First-principles data

Crystal	Symmetry	System	Method	Remark	Result	measured
PdPt3SiGe3	Pm	+1.6% biaxial strain in the (010) plane	GGA-PBEsol	-	cell volume per atom 16.0 Å³/atom	-
Sr2CrV2O9	Cc	-	r²SCAN	-	magnetic moment per atom 0.14 μB per atom	-
ordered CdSe0.25Te0.75	R3m	-	PBE0	-	theoretical smallest valence-to-conduction band gap at the same k-point 1.656 eV	-
Hf4S5Se3	-	sheet	GGA-PBEsol	-	EA 5.11 eV	-
HfN (hafnium nitride)	F-43m	-	r²SCAN	doubtful: it includes the strain energy of another functional's geometry	energy relative to the rock-salt phase 258.8 meV/atom	-
AlN (aluminum nitride)	Fm-3m	(001) in-plane biaxial strain of -2%	GGA-PBE	-	mass density 4.138 g/cm^3; average distance from each atom to its closest neighbor 1.994 Å; shortest N nearest-neighbour distance 1.994 Å; longest N bond length in the first coordination shell 2.069 Å; out-of-plane strain normal to (001) 1.684 %	unstrained AlN (wurtzite, P63mc): density = 3.26 g/cm³ (300 K)
ordered Cd0.25Zn0.75O	Pm	uniaxially strained by -1% along [010]	PBE+D3	-	theoretical smallest valence-to-conduction band gap at the same k-point 0.318 eV	Cd0.25Zn0.75O (alloy, P63mc): band gap = 2.46 eV (film, near-band-edge luminescence)
Heusler Ga2IrLi	-	-	MACE-MPA-0 (machine-learned potential)	without LO-TO splitting	highest phonon wavenumber at q = 0 (without LO–TO splitting) 326 cm-1	-
Mn2MgRb3F9	P6_3/mmc	-	PBE+U	-	maximum local spin moment 4.670 μB	-
NbTi2N3	P-3m1	-	BLYP	-	cell volume per atom 10.4 Å³/atom	-
LaTlCs2Cl6	Fm-3m	-	GGA-PBE	-	direction-averaged hole mass mh (harmonic mean) 0.624 m_e	-
WRb2I6	Fm-3m	-	r²SCAN	-	VRH Poisson's ratio 0.302; longitudinal sound speed in the polycrystalline material 2.018 km/s; S-wave velocity of the polycrystalline material 1.074 km/s; Debye temperature from elastic wave velocities 103.7 K	-